Compound, Space group, Functional, Average volume per atom [Å³/atom], expt.
B1 strontium monoselenide, -, r²SCAN+rVV10, 30.4, volume = 30.23 Å³/atom (diffraction)
HgCd3O4, Pm-3m, HSEsol, 12.9, -